TaVMoO8 (Cm), +2% uniaxial strain along [001], other dimensions held by r²SCAN+rVV10 → computed minimum direct energy gap 1.853 eV
ordered W0.5Mo0.5SSe (P3m1, no. 156), -1% biaxial strain in the (0001) plane by HSE06@PBE → computed minimum direct energy gap 1.803 eV; vs observed: W0.5Mo0.5SSe (alloy, P63/mmc): optical gap 1.74 eV (nanostructure, UV-Vis absorbance)
Si by GW (G0W0@LDA) → computed minimum direct energy gap 3.195 eV; vs observed: smallest direct gap 3.4 eV (298 K, at Γ)
ordered Ga1.5Al0.5O3 (Cm, no. 8), at 8 GPa by PBE0@PBE → computed minimum direct energy gap 5.446 eV; vs observed: Ga1.5Al0.5O3 (alloy, monoclinic beta, C2/m): band gap 5.15 eV (film, XPS energy loss onset)
ordered In0.5Al0.5N (Pmc21, no. 26), +1.6% biaxial strain in the (001) plane by HSE06@PBE → computed minimum direct energy gap 2.260 eV; vs observed: In0.5Al0.5N (alloy, wurtzite, P63mc): optical gap 2.56 eV (film, sputtered on sapphire, degenerate n-type 10^20-10^21 cm-3, Burstein-Moss shifted)
HfPbO3 (I4/m, no. 87) by GGA-PBE → computed minimum direct energy gap 2.469 eV; vs observed: HfPbO3 (perovskite, Pbam): band gap 3.4 eV (optical measurement)
Ti2ZrBa3O9 (P4/mmm, no. 123), +1.5% shear strain between [110] and [001] by HSE → computed minimum direct energy gap 3.318 eV
rutile GeO2, -4.5% uniaxial strain along [001] by HSE06@PBE → computed minimum direct energy gap 3.739 eV; vs observed: unstrained GeO2 (rutile, P42/mnm): band gap 4.68 eV
Mg3SSeTe (P3m1, no. 156) by GW (G0W0@PBE) → computed minimum direct energy gap 2.584 eV
LuInGa2O6 (R3), +1.6% biaxial strain in the (0001) plane by revPBE+D3(BJ) → computed minimum direct energy gap 2.418 eV
Ba2PbHf3O9 (P4/mmm), +1.5% biaxial strain in the (110) plane by HSE06@PBE → computed minimum direct energy gap 4.682 eV
LuSi2NbO8 (I-4m2, no. 119), +1.5% biaxial strain in the (001) plane by HSE06@PBE → computed minimum direct energy gap 5.053 eV
orthorhombic CaCl2 (Pnnm, no. 58), -2% biaxial strain in the (100) plane by HSE → computed minimum direct energy gap 7.057 eV; vs observed: unstrained CaCl2 (Pnnm): band gap 10.5 eV (single crystal, XPS and quantum yield)
Cu2AuCl3 (P3m1, no. 156) by GGA-PBE (remark: doubtful: the gap is so narrow that the bands may be crossed or inverted) → computed minimum direct energy gap 0.134 eV
ordered Mg0.4Hg0.6Se (Imm2, no. 44) by PBEsol0 → computed minimum direct energy gap 1.699 eV
ScTeI, 2D slab by HSE → computed minimum direct energy gap 2.728 eV